A (001)-oriented surface of scandium gallium aluminum oxide ScGa2AlO6 (space group No. 15) (7.7 Å thick film) was studied in DFT-LDA, where its electron affinity equals 4.38 eV.
A neutral Y_La center in lanthanum yttrium oxide LaYO3 (space group No. 187) (45-atom simulation cell) was studied in HSE, where its calculated widest DOS gap near the Fermi level EF equals 3.171 eV and its calculated E_gap (HOMO-LUMO) equals 3.171 eV.
Within SOGGA11, As substituting for Te (site 3 of 5) in W4Se3Te5 (space group P3m1) (1 in 15) is found to have a calculated E_gap (HOMO-LUMO) of 0.000 eV.
A (010)-oriented surface of indium gallium aluminum arsenide InGaAl3As5 (space group No. 8) (6.1 Å thick film) was studied in HSE, where its electron affinity equals 4.70 eV.
A vanadium substitutional on Mo in strontium molybdenum oxide SrMoO4 (space group No. 14) (sublattice concentration 1/4) was studied in HSE, where its length of lattice vector a equals 7.135 angstrom, its lattice constant b equals 7.517 angstrom, its unit-cell parameter c equals 8.776 angstrom, its average distance from the impurity site to the 4 nearest atoms equals 1.712 angstrom and its relative change in mean atomic volume equals -0.861 %.
Within GGA-PBEsol, the (101) surface of ErV2Ga4 (space group I4/mmm) (4.0 Å film) is found to have a work function φ of 4.61 eV.
Within HISS, a (10-10)-oriented surface of Y-Ni-In-Ga compound Y3NiIn2Ga3 (space group No. 189) (6.1 Å thick film) is found to have a DOS near EF (about ±0.2 eV) of 0.603 states/eV per atom.
Within r²SCAN, a neutral V_Sc center (12-fold site) in scandium silicide Sc3Si (space group No. 62) (32-site supercell, μ_Sc at the Sc-rich limit) is found to have an energy of formation of 2.79 eV.
Within HSE, AuKI4O12 (space group No. 1) is found to have a calculated widest DOS gap near the Fermi level EF of 3.591 eV and a calculated E_gap (HOMO-LUMO) of 3.591 eV.
Experimentally, InCuSeS (alloy, I-42d) has a band gap of 1.2 eV. InCuSeS (space group No. 9) was studied in PBE0-1/3, where its calculated energy band gap equals 2.42 eV.
IrPt6Pd (space group P4/mmm) was studied in optB88-vdW, where its DOS near EF (about ±0.4 eV) equals 1.482 states/eV per atom.
Ga2In2BAs5 (11-20) (space group No. 160) (8.0 Å thick film) was studied in HSE (remark: doubtful: it includes the strain energy of another functional's geometry), where its surface formation energy equals 0.35 J m⁻².